Simulation summary

Compound, Symmetry, Case, Method, Calculated E_g [eV], experiment
pyrite-type platinum diantimonide, Pa-3, "(0 0 1) slab, 12.9 Å thin film", r2SCAN meta-GGA, 0.19, bulk PtSb2 (Pa-3): band gap 0.11 eV (10 K)